DFT results

According to HSE, WMoSi2 (space group P21/m) has a volume of 13.9 Å³/atom.

At the r²SCAN level, Rb2HfBr4I2 (space group C2/m, monoclinic) shows a lattice constant a of 13.74 Å, a lattice constant b of 7.717 Å, a lattice constant c of 7.822 Å, a density of 4.461 g/cm³, a mean distance to the nearest neighbour of 2.896 Å and a β of the conventional cell of 124.1 °.

According to HLE16, In2CN2O2 (space group P63/mmc) has an electron effective mass of 0.54 m_e.

According to r²SCAN, ordered Cd0.5Hg0.5Se (space group R3m, rhombohedral) has a lattice constant a of 4.359 Å, a lattice constant c of 21.29 Å, a density of 6.697 g/cm³ and a mean distance to the nearest neighbour of 2.663 Å.

According to GGA-PBEsol, monoclinic wolframite scandium niobate (under uniaxial strain of +1% in the [001] direction) has a computed band gap of 3.54 eV. In the lab, ScNbO4 (P2/c) shows an optical gap of 4.8 eV (from a fit with excitons, not a Tauc plot, at room temperature, by diffuse reflectance, on a powder).

At the r²SCAN level, MgScNiCu (space group F-43m) shows a lattice constant a of 6.257 Å, a density of 5.192 g/cm³ and a mean distance to the nearest neighbour of 2.709 Å.

At the HSE level, LaGaIn2O6 (space group R-3, rhombohedral) shows a computed band gap of 4.14 eV.

According to r²SCAN, ordered Cd0.2Zn0.8S0.4Te0.6 (space group R3m, rhombohedral) ((10-10) plane strained biaxially by -0.8%) has a lowest optical phonon at the zone centre (negative if imaginary) of 27.75 cm⁻¹.

At the GGA-PBEsol level, MgPt2In (space group I4/mmm, tetragonal) (ε_biax = +3% in the (001) plane, all other strains zero) (remark: without LO-TO splitting) shows a highest zone-center phonon of 258 cm-1.

According to HSE, alpha-NaFeO2-type SrHfN2 (space group R-3m, rhombohedral) has a volume of 14.1 Å³/atom.

At the r²SCAN+rVV10 level, CrSbF6 (space group R-3, rhombohedral) shows a formation energy of -2.73 eV/atom.

According to r²SCAN, Ag5PdSn2 (space group I4/mmm, tetragonal) (remark: doubtful: the cell and its end members may not have kept one structure) has an energy of mixing from Pd3Sn and Ag3Sn in the Pm-3m structure of 2.889 meV/atom.